Calculated properties

Q: What does HSE06 hybrid DFT give for Ti2NP (R3m) (on the lattice of Ti2NAs)?
A: The DOS near EF (about ±0.2 eV) is 0.109 states/eV per atom.

Task: estimate the rev-vdW-DF2 result for CaLaRu2Sn2 (P4mm) (+1.5% biaxial strain parallel to (001)).
Answer: DOS near EF (about ±0.2 eV) 0.636 states/eV per atom, strain-induced change in total energy 5.643 meV atom⁻¹ and mean in-plane stress σ∥ (positive = tensile) 2.421 GPa

Task: estimate the r2SCAN meta-GGA result for Si3C (Imm2) (-3% biaxial strain parallel to (001)).
Answer: DOS near EF (about ±0.2 eV) 0.161 states/eV per atom, strain-induced change in total energy 20.79 meV atom⁻¹ and mean in-plane stress σ∥ (positive = tensile) -7.019 GPa

Task: estimate the r²SCAN+rVV10 result for SnGeTe3 (R-3).
Answer: DOS near EF (about ±0.2 eV) 0.327 states/eV per atom

Q: What does DFT (PBEsol) give for α-W (uniaxial strain ε = +0.5% along [111])?
A: The DOS near EF (about ±0.2 eV) is 0.462 states/eV per atom, the average vF is 8.203 10⁵ m/s, the Drude plasma energy ħω_p averaged over directions is 7.783 eV, the unscreened plasma energy in the basal plane is 7.791 eV, the ħω_p,c is 7.768 eV and the orientationally averaged ρλ figure of merit is 7.926 10⁻¹⁶ Ω m².
Experimentally, W (Im-3m) has a product of resistivity and mean free path of 10.1 10⁻¹⁶ Ω m² (film, by Fuchs' model, Fuchs-Sondheimer fit of resistivity against thickness). Experimentally, unstrained W (Im-3m) has a plasma energy of 7 eV (infrared surface-wave interferometry) and a plasma energy of 6.4 eV.

Q: What does DFT (PBEsol) give for Hf2Mo (I4/mmm)?
A: The DOS near EF (about ±0.2 eV) is 1.411 states/eV per atom and the average vF is 3.307 10⁵ m/s.

Q: What does rMS-RPBEl give for Ta2CrRu (Fm-3m) (using the Ta2WRu cell parameters)?
A: The DOS near EF (about ±0.2 eV) is 0.269 states/eV per atom, the average vF is 4.500 10⁵ m/s and the maximum local spin moment is 0.000 Bohr magnetons.

Q: What does r2SCAN meta-GGA give for Ti4IrAg (P4/mmm) (under an applied pressure of 4 GPa)?
A: The DOS near EF (about ±0.2 eV) is 0.485 states/eV per atom.